DFT results

* Hf₃Si₃N₈ [R3, rhombohedral]: PBEsol lowest ω_opt(Γ) (< 0 if imaginary) 83.18 cm^-1, mean electronic dielectric constant ε∞ 6.666, directionally averaged long-wavelength refractive index 2.582, optical birefringence (extraordinary minus ordinary) -0.066
* ReMoS₃Se [Pmm2, orthorhombic], -2.4% (010) biaxial strain: rev-vdW-DF2 volume per atom 17.6 Å³/atom
* zirconium titanate [Cmmm, orthorhombic], +1.5% [001] uniaxial strain: rigid-ion Morse (force field) volume per atom 11.7 Å³/atom
* Zn₅AuAgMg₅ [Pm, monoclinic], -1% (010) biaxial strain: PBEsol volume per atom 17.5 Å³/atom
* c-boron phosphide, +2.4% (001) biaxial strain: WC volume per atom 12.2 Å³/atom [experiment: unstrained BP (F-43m): volume 11.77 Å³/atom (diffraction)]
* Nb₃CoS₆ [P6₃22, hexagonal], -1.5% (0001) biaxial strain: LDA electronic density of states near the Fermi level (within about 0.4 eV) 0.491 states/eV per atom
* SnO2 [P6222]: PBE volume per atom 23.2 Å³/atom [experiment: SnO2 (P42/mnm): volume 11.91 Å³/atom (diffraction)]
* V₂LuLaO₈ [I4̄m2, tetragonal]: r2SCAN calculated smallest direct gap 3.303 eV
* BiSbSe₂Te [R3m, rhombohedral]: PBE+D3(BJ) lowest ω_opt(Γ) (< 0 if imaginary) 50.15 cm^-1
* WC-type tantalum mononitride: MS2 electronic density of states near the Fermi level (within about 0.2 eV) 0.029 states/eV per atom
* CdMnSe2 [R3m]: BLYP (remark: not the ground state; doubtful: the gap is so narrow that the bands may be crossed or inverted) calculated Eg 0.12 eV
* Al4TeSe2S [P3m1], +0.75% shear strain between [1-100] and [0001]: PBE+D3(BJ) (remark: without LO-TO splitting) top zone-centre optical mode 462 cm^-1
* NbTa₃C₄ [Pmm2, orthorhombic]: PBE volume per atom 11.6 Å³/atom
* HgMnSSe [P3m1, trigonal], P = 1 GPa: PBEsol highest spin magnetic moment among all atomic sites 4.237 Bohr magnetons
* BN [Fmm2]: GW (G0W0 from PBE) calculated smallest direct gap 6.231 eV [experiment: BN (hexagonal (layered), P63/mmc): smallest direct gap 6.42 eV (film, 300 K, photocurrent excitation spectroscopy)]
* Ta₂S₅ [Cmmm, orthorhombic], P = 3 GPa: HSE06 calculated Eg 0.00 eV